Simulation summary

| Crystal | Symmetry | System | Functional | Result | measured |
|---|---|---|---|---|---|
| GeSi2O6 | C2 | Al on the Ge site, substitution level 1/4 | DFT (PBEsol) | unit-cell parameter a 8.770 Å; b-axis lattice constant 4.944 Å; lattice parameter c 5.520 Å; average of the 4 shortest interatomic distances from the doping site 1.745 Å; ΔV_atom/V_atom 1.625 % | - |
| Mg2GeSiN4 | Pc | - | DFT (PBE) | unit-cell parameter a 5.125 Å; b-axis lattice constant 6.583 Å; lattice parameter c 5.421 Å | - |
| BaGa2As2 | P21/c | - | DFT (PBE) | unit-cell parameter a 7.626 Å; b-axis lattice constant 10.12 Å; lattice parameter c 7.719 Å; ρ_calc 5.274 g cm⁻³; nearest-neighbor distance averaged over all atoms 2.701 Å; β (conventional cell) 115.6 degrees | a = 7.495 Å (single crystal, single-crystal X-ray diffraction, on the paper's own axes); BaGa2As2 (phase not stated): density = 5.53 g/cm³ (200 K, calculated from X-ray cell) |
| ZrTiP2Cl2 | Pm | - | r2SCAN+D3(BJ) | unit-cell parameter a 5.981 Å; b-axis lattice constant 3.576 Å; lattice parameter c 6.192 Å; ρ_calc 3.409 g cm⁻³; nearest-neighbor distance averaged over all atoms 2.479 Å; β (conventional cell) 90.03 degrees | - |
| NbWS3Se | P3m1 | Bi on the Nb site, substitution level 1/4 | PBE+D3(BJ) | unit-cell parameter a 3.301 Å; lattice parameter c 12.31 Å; average of the 6 shortest interatomic distances from the doping site 2.725 Å; ΔV_atom/V_atom 3.836 % | - |
| β-BiI | C2/m | - | r2SCAN+D3(BJ) | unit-cell parameter a 14.84 Å; b-axis lattice constant 4.374 Å; lattice parameter c 10.62 Å; ρ_calc 6.820 g cm⁻³; nearest-neighbor distance averaged over all atoms 3.080 Å; β (conventional cell) 108.4 degrees | a = 14.251, b = 4.43, c = 19.976 Å (single crystal, 300 K, single-crystal X-ray diffraction, on the paper's own axes) |
| WC | P63mc | - | DFT (PBE) | unit-cell parameter a 3.124 Å; lattice parameter c 5.998 Å; ρ_calc 12.83 g cm⁻³; nearest-neighbor distance averaged over all atoms 1.985 Å; separation of the closest pair of atoms 1.985 Å | WC (P-6m2): density = 15.7 g/cm³ (pore-free) |
| vacancy-ordered double perovskite Cs2WCl6 | - | Sc on the W site, substitution level 1/4 | DFT (PBEsol) | unit-cell parameter a 10.21 Å; average of the 6 shortest interatomic distances from the doping site 2.482 Å; ΔV_atom/V_atom 2.321 % | - |